First-principles data

We ran PET-OMat-S+D3(BJ) (machine-learned potential) on AuN2Te (P-1) and found that its K_0 is 9 GPa.
We ran r2SCAN+D3(BJ) on the (010) face of Ti6TaIn5 (Cmmm) (6.6 Å slab) and found that its surface energy is 1.7 J m⁻².
When Cu3SbS4 (P-43m) is calculated with OFR2 (remark: doubtful: it includes the strain energy of another functional's geometry), the formation energy is -0.3 eV/atom. In the lab, Cu3SbS4 (I-42m) shows a formation enthalpy of -248 kJ/mol, or -0.321 eV/atom (powder, 298 K, EMF).
When Co2PtNi4 (Imm2) is calculated with DFT (PBEsol), the mean atomic volume is 11 Å3/atom.
We ran hybrid DFT (HSE06) on the (101) face of Rb2OsO4 (I-42m) (15.2 Å slab) and found that its valence band maximum below the vacuum level is 4.5 eV.
We ran DFT (PBEsol) on the (001) face of ZrCuGe (Pnma) (7.3 Å slab) and found that its electron work function is 3.5 eV.
When Zn_Pt (site 2 of 4) in Zr2NbPt9 (P4/mmm) (1 in every 18 substituted) is calculated with r2SCAN+rVV10 (remark: doubtful: the average over energy may be far from the value at the Fermi level itself, and can even change the other way), the near-Fermi-level density of states (DOS, window half-width ≈ 0.4 eV) is 0.747 states/eV per atom.
When the (010) face of CdHg2Zn2Se5 (Imm2) (6.3 Å slab) is calculated with HISS, the valence band maximum below the vacuum level is 6.1 eV.
When the (100) face of CaB2C2 (I4/mcm) (8.0 Å slab) is calculated with revTPSS, the conduction band minimum below the vacuum level is 3.3 eV.
When the (11-20) face of ZnReF6 (R-3) (12.9 Å slab) is calculated with DFT (PBEsol), the conduction band minimum below the vacuum level is 5.2 eV.
We ran DFT (r2SCAN) on the (010) face of AuAg4In (Cmmm) (12.5 Å slab) (remark: doubtful) and found that its near-Fermi-level density of states (DOS, window half-width ≈ 0.2 eV) is 0.260 states/eV per atom.
When Bi_W in scheelite-type BaWO4 (I4_1/a) (1 in every 4 substituted) is calculated with hybrid DFT (HSE06), the ΔE_sub is 9.8 eV.
We ran DFT (r2SCAN) on Al_In (next to 4 S) in In6Se3S5 (R3m) (1 in every 12 substituted) and found that its lattice constant a is 7.891 Å, its c-axis lattice parameter is 19.60 Å, its mean distance between the dopant and its 4 nearest neighbours is 2.326 Å and its change in average atomic volume is -1.261 %.
When Zr2Nb3MoN6 (Amm2) is calculated with DFT (r2SCAN), the mass density is 8.089 g/cc, the mean nearest-neighbour (NN) spacing is 2.191 Å, the lattice constant a is 5.590 Å, the b-axis lattice constant is 3.014 Å, the c-axis lattice parameter is 15.62 Å and the average distance between Zr and its 6 nearest neighbours is 2.279 Å.
When Ti_Sc (site 3 of 3) in ScInN2 (P1) (1 in every 6 substituted) is calculated with DFT (PBEsol), the ΔE_sub is 0.9 eV.
When S substituting for I in BaH4O2I2 (C2/c) (1 in 8) is calculated with DFT (r2SCAN), the ΔE_sub is 2.4 eV.
We ran optPBE-vdW on the (001) face of TaPd2 (I4/mmm) (16.7 Å slab) and found that its surface energy is 2.0 J m⁻².
When Mo_Ti (14-fold site) in Ti10Sn7 (P-31m) (1 in every 20 substituted) is calculated with DFT (PBEsol), the ΔE_sub is 0.7 eV.
We ran DFT (r2SCAN) on Ni_N in AgBC4N4 (P-43m) (1 in every 16 substituted) and found that its lattice constant a is 5.695 Å, its average distance from the dopant site to its nearest neighbor is 1.632 Å and its change in average atomic volume is -2.590 %.
We ran r2SCAN-L on Ag2Au6InSb (C2) (remark: doubtful: it includes the strain energy of another functional's geometry) and found that its E_mix (ref. AgAu3Sb and AgAu3In, both C2/c) is -6.968 meV/atom.
When neutral Vac_Ni in LaNi2Al3 (P6/mmm) (54-atom supercell, referenced to the pure elements) is calculated with PET-OMat-S (machine-learned potential), the defect formation energy is 1.4 eV.
We ran DFT (PBEsol) on the (010) face of Hf4CN (Cmmm) (15.1 Å slab) and found that its surface energy is 2.3 J m⁻².
We ran MGGAC on the (10-11) face of Ir2Pd3 (R-3m) (9.4 Å slab) and found that its electron work function is 5.0 eV.
When Sn_Bi in LaPd6Bi (P4/mmm) (1 in every 4 substituted) is calculated with optPBE-vdW, the ΔE_sub is -1.0 eV.
We ran DFT (r2SCAN) on Zn2Cr3O8 (C2/m) and found that its mean atomic volume is 11 Å3/atom.
When the (010) surface of Nb5Cr (Cmmm) (20.0 Å film) is calculated with DFT (PBEsol) (remark: doubtful: the k-mesh, or the interpolation on it, may be too coarse), the electron work function is 4.6 eV.
When Co_Au (site 2 of 2) in ScAuO3 (Cmmm) (1 in every 6 substituted) is calculated with r2SCAN+rVV10, the computed maximum gap around the Fermi energy is 0.524 eV and the computed energy of the lowest unoccupied state relative to the highest occupied state is 0.524 eV.
We ran hybrid DFT (HSE06) on neutral Vac_N in MgZr2N (R3m) (28-atom supercell, referenced to the pure elements) (remark: doubtful: it includes the strain energy of another functional's geometry) and found that its defect formation energy is 4.1 eV.
When Hf_Nb (14-fold site) in Nb3N (Pnma) (1 in every 24 substituted) is calculated with r2SCAN+SOC (remark: doubtful: it includes the strain energy of another functional's geometry), the ΔE_sub is -0.4 eV.
We ran DFT (r2SCAN) on Fe substituting for Hf in Hf2Si (I4/mcm) (1 in 16) and found that its lattice constant a is 6.504 Å, its c-axis lattice parameter is 5.167 Å, its mean distance between the dopant and its 15 nearest neighbours is 3.132 Å and its change in average atomic volume is -1.687 %.
We ran rev-vdW-DF2 on the (110) face of Pd2AgSn (Fm-3m) (4.5 Å slab) (remark: doubtful: it includes the strain energy of another functional's geometry) and found that its surface energy is 1.0 J m⁻².
When Mn_Fe in FeGa3 (P4_2/mnm) (1 in every 8 substituted) is calculated with AM05 (remark: doubtful: it includes the strain energy of another functional's geometry), the ΔE_sub is 0.6 eV.